Calculated properties

| Crystal | Space group | Case | Theory | Remark | Ionization energy [eV] | lab value |
|---|---|---|---|---|---|---|
| InGa₂Se₂S | Cm | ultrathin sheet, 1 layer | PBE0@PBE | doubtful | 6.7 | - |
| GeSiP2 | - | sheet | PBE0@PBE | - | 6.5 | - |
| ScAlAs₂(112̄0) | R3̄m | 3.8 Å film | DFT (PBE) | - | 4.8 | - |
| InGaPSb(112̄0) | P3m1 | 8.4 Å film | DFT (PBE) | - | 4.8 | - |
| GaAlNAs | R3m | (11-20) surface, 5.4 Å film | DFT (PBEsol) | - | 5.0 | - |
| indium monophosphide | - | slab cut parallel to the (110) plane, about 8 Å thick | DFT (PBEsol) | - | 5.2 | - |
| BiSb₅Se₂Te₇ | Cm | ultrathin sheet, 1 layer | rev-vdW-DF2 | doubtful | 5.3 | - |
| α-germanium(II) selenide | - | ultrathin sheet, 3 layers | rev-vdW-DF2 | - | 4.7 | GeSe (orthorhombic layered, Pnma): ionisation energy = 5.48 eV (XPS) |
| NbN | I41md | (110) surface, 9.3 Å film | r2SCAN meta-GGA | - | 3.0 | - |
| gallium mononitride(101̄0) | - | 8.3 Å film | HSE06@PBE | - | 6.5 | GaN (P63mc): ionisation energy = 7.5 eV (p-type; sum of electron affinity and band gap) |
| HfSnS₂Se₂ | P2/m | ultrathin sheet, 2 layers | r2SCAN+rVV10 | - | 6.4 | - |
| zinc monoxide(112̄0) | - | 8.2 Å film | DFT (PBE) | - | 6.1 | ZnO (P63mc): ionisation energy = 7.4 eV |